{"formula": "Ge5SSe4", "sg": "I4/mmm", "xc": "r²SCAN", "ΔEf [eV atom⁻¹]": -0.13}
{"formula": "MgS", "sg": "P4₂/mnm", "lab value": "MgS (Fm-3m): volume = 17.61 Å³/atom (diffraction)", "xc": "r2SCAN+D3(BJ)", "volume [Å³/atom]": 23.3}
{"formula": "L10 AuCu", "sg": "P4/mmm", "case": "+2% strain along [110], no Poisson relaxation", "xc": "r²SCAN", "computed E_gap [eV]": 0.00}
{"formula": "V3S2Se4", "sg": "P-3m1", "xc": "r2SCAN+D3(BJ)", "density [g/cc]": 5.069, "average nearest-neighbor distance [Å]": 2.427, "unit cell dimension a [Å]": 3.350, "c-axis lattice parameter [Å]": 17.96, "mean distance d_avg of the 6 nearest atoms from the V site [Å]": 2.444}